Computed values

compound  symmetry  system  functional  remark  result  observed
SnZrGe2O7  C2  neutral vacant Ge site (Va_Ge), 33 atoms/cell  DFT-HSE06  -  calculated widest gap in the density of states around E_F 3.225 eV; calculated HOMO-LUMO gap 3.225 eV  -
ilmenite cadmium metastannate  R-3  substitutional Ag on the Sn site (Ag_Sn), Ag doping level: 25%  DFT-HSE06  -  calculated widest gap in the density of states around E_F 1.484 eV; calculated HOMO-LUMO gap 1.484 eV; net spin magnetization integrated over the cell 1 μB; maximum site-projected spin moment 0.305 μB  undoped CdSnO3 (ilmenite, R-3): band gap 3.07 eV
magnesium nitride  Ia-3  substitutional Mn on the Mg site (Mn_Mg), 1 out of 24  DFT-PBEsol  -  calculated widest gap in the density of states around E_F 0.368 eV; calculated HOMO-LUMO gap 0.368 eV  undoped Mg3N2 (anti-bixbyite, Ia-3): band gap 2.8 eV
YZnAsO  R-3m  neutral As vacancy, 32-atom cell  DFT-HSE06  -  calculated widest gap in the density of states around E_F 0.363 eV; calculated HOMO-LUMO gap 0.000 eV  undoped YZnAsO (P4/nmm): band gap 1.9 eV (optical)
CsSc2F7  Cmmm  substitutional Ti on the Sc site (Ti_Sc), 1 out of 8  DSH  doubtful  calculated widest gap in the density of states around E_F 8.270 eV  -
Cd3HgZn2Te6  P3m1  neutral Hg-on-Te antisite defect (Hg_Te) (site 4 of 6), 36 atoms/cell  r2SCANh  -  calculated widest gap in the density of states around E_F 0.462 eV; calculated HOMO-LUMO gap 0.038 eV  -
In4Ga2P3As3  P-4m2  neutral As-on-In antisite defect (As_In) (site 1 of 2), 24 atoms/cell  HSEsol  -  calculated widest gap in the density of states around E_F 0.511 eV; calculated HOMO-LUMO gap 0.511 eV  -
zinc aluminate spinel  Fd-3m  substitutional Se on the Zn site (Se_Zn), Se doping level: 12.5%  DFT-HSE06  -  calculated widest gap in the density of states around E_F 3.738 eV; calculated HOMO-LUMO gap 3.738 eV  -